We ran rev-vdW-DF2 on S$_{2}$Se$_{2}$SnW (P2/m) (at 1 GPa) and found that its N(E) within ~0.2 eV of E$_{F}$ is 0.405 states/eV per atom.
When CrMoN$_{2}$ (P$\bar{3}$m1) (at 4 GPa) is calculated with DFT-r2SCAN (remark: doubtful), the N(E) within ~0.2 eV of E$_{F}$ is 0.629 states/eV per atom and the avg. Fermi velocity v$_{F}$ is 4.643 10⁵ m/s.
As measured, unstrained AlB2Mn2 (Cmmm) has an ordered moment of 0.71 μB (for Mn, 1.6 K, neutron powder diffraction). We ran PW91 on AlB$_{2}$Mn$_{2}$ MAB phase (+2.4% uniaxial strain along [100]) and found that its N(E) within ~0.2 eV of E$_{F}$ is 0.582 states/eV per atom, its spin polarization P close to the Fermi level is 22.33 % and its maximum site-projected spin moment is 0.302 μ_B.
When HgNi$_{2}$Si (P4/mmm) (at 8 GPa) is calculated with DFT (LDA), the N(E) within ~0.2 eV of E$_{F}$ is 0.340 states/eV per atom and the avg. Fermi velocity v$_{F}$ is 6.342 10⁵ m/s.
We ran vdW-DF-cx on TaWS2Se2 (P-6m2) and found that its N(E) within ~0.2 eV of E$_{F}$ is 0.449 states/eV per atom.
We ran DFT-PBE on Pt3NiSi4 (Pm) (+2% biaxial strain in the (001) plane, other dimensions held) and found that its N(E) within ~0.2 eV of E$_{F}$ is 0.283 states/eV per atom and its average in-plane stress (σ$_{xx}$ + σ$_{yy}$)/2 (tensile > 0) is 6.900 GPa.
We ran PW91 on B1 LaS and found that its N(E) within ~0.2 eV of E$_{F}$ is 0.589 states/eV per atom and its avg. Fermi velocity v$_{F}$ is 6.767 10⁵ m/s.
We ran r²SCAN+rVV10 on 1T-Se$_{2}$Ti and found that its N(E) within ~0.2 eV of E$_{F}$ is 0.192 states/eV per atom and its avg. Fermi velocity v$_{F}$ is 3.395 10⁵ m/s.
When HgLi$_{4}$Rh$_{2}$Si (R3m) is calculated with DFT (LDA), the N(E) within ~0.2 eV of E$_{F}$ is 0.383 states/eV per atom.
We ran MS2 on TaTiW$_{2}$ (P4/mmm) and found that its N(E) within ~0.2 eV of E$_{F}$ is 1.190 states/eV per atom and its avg. Fermi velocity v$_{F}$ is 4.907 10⁵ m/s.
We ran DFT-r2SCAN on NiPdZn$_{2}$ (Pmmm) (+1.2% shear strain between [100] and [001]) and found that its N(E) within ~0.2 eV of E$_{F}$ is 0.269 states/eV per atom, its avg. Fermi velocity v$_{F}$ is 8.121 10⁵ m/s, its elastic strain energy is 0.331 meV/atom and its τ$_{shear}$ is 0.748 GPa.
We ran DFT-r2SCAN on Co$_{2}$GeNi$_{2}$Si$_{3}$ (Pm) and found that its N(E) within ~0.2 eV of E$_{F}$ is 0.345 states/eV per atom.